## Ti5NbMn4 [P4/mmm]
DFT (r2SCAN) results
middle principal plasma frequency normalised by the highest: 1
solar absorptance of a flat surface: 41 %
T$_{vis}$ (daylight, 10 nm thick film): 23 %
quasi-static Q$_{LSPR}$ (−ε$_{1}$/ε$_{2}$) at 633 nm: 0.00
optical reflectivity at a wavelength of 633 nm: 52 %
absolute reflectance anisotropy between polarizations at 633 nm: 2 points

## ZrTi3Ge2 [I4mm]
DFT (r2SCAN) results
atomic volume: 17.4 Å^3/atom

## olivine-type Mg2SiS4 [Pnma]
r2SCAN+rVV10 results
κ$_{L}$ along a at 300 K (BTE, r2SCAN): 3.71 W/m-K
b-axis lattice thermal conductivity at 300 K from the Boltzmann transport equation with r2SCAN: 4.90 W/m-K
κ$_{ph}$ ∥ c (300 K, BTE, r2SCAN): 7.27 W/m-K
MFP below which phonons contribute 50% of κ$_{lat}$ at 300 K (r²SCAN, BTE): 33.7 nm
average lattice thermal conductivity κ$_{L}$ at 300 K without isotope scattering (Boltzmann transport equation, r2SCAN): 5.39 W/m-K
r2SCAN BTE 4ph share of heat-carrying phonon scattering at T = 300 K: 5.3 %

## ordered ZnSiAs$_{0.5}$P$_{1.5}$ [C2]
G₀W₀@r2SCAN results
electron complexity factor (G0W0): 2
G₀W₀ conduction-band effective mass in the light-mass direction: 0.31 m0
largest principal electron effective mass (G₀W₀): 0.48 m0
assured Fermi surface complexity factor for electrons from G0W0: 1.2
assured electron DOS mass m$_{de}$ from one-shot GW: 0.43 m0

## UTiNb$_{2}$O$_{10}$ [Fddd]
a fit to the RPA's screening (on r2SCAN's bands) results
range-separation parameter of the model dielectric function: 1.35 Å⁻¹

## Pt$_{2}$Te$_{2}$Se [R-3m]
HSE06+D3 results
τ$_{4ph}$⁻¹/τ$_{tot}$⁻¹ for heat-carrying phonons at T = 300 K (HSE06, Boltzmann equation): 4.1 %
phonon mean-free-path at a normalised accumulated thermal conductivity of 0.5 at 300 K (Peierls–Boltzmann equation, HSE06): 40.7 nm
relative increase in HSE06 κ$_{ph}$ at T = 300 K with all elements monoisotopic: 2.42 %

## ordered Hg$_{0.5}$Cd$_{0.5}$Se$_{0.5}$S$_{0.5}$ [R3m]
Boltzmann equation in r2SCAN results
relative coherence contribution to the lattice thermal conductivity at 300 K (BTE, r2SCAN): 6.07 %
lattice thermal conductivity anisotropy ratio κ$_{max}$/κ$_{min}$ at 300 K (BTE, r2SCAN): 1.80
minimum over directions of the lattice thermal conductivity κ$_{l}$ at 300 K from r2SCAN Boltzmann transport: 0.74 W/m-K
mean phonon Γ/ω at 300 K (r2SCAN BTE): 5.77 %
mean κ$_{lat}$ at T = 300 K obtained by solving the phonon Boltzmann equation with r2SCAN force constants: 1.13 W/m-K

## YVO$_{2}$(SeO$_{3}$)$_{2}$ [Aem2]
HSE06+D3 results
atomic volume: 12.5 Å^3/atom
measured: volume = 12.89 Å³/atom (298 K, diffraction)

## Sc$_{3}$Sn$_{7}$ [Cmmm]
DFT (r2SCAN) results
shear modulus: 28 GPa
elastic modulus (E): 74 GPa

## C15 HfFe$_{2}$ [Fd-3m]
DFT (r2SCAN) results
atomic volume: 14.5 Å^3/atom

## calcium metaborate [P2$_{1}$/c]
r2SCAN+U results
atomic volume: 9.0 Å^3/atom
measured: CaB2O4 (Pccn): volume = 10.35 Å³/atom (diffraction)

## Ti$_{3}$GeO$_{8}$ [C222]
r2SCANh results
E$_{form}$: -2.95 eV/atom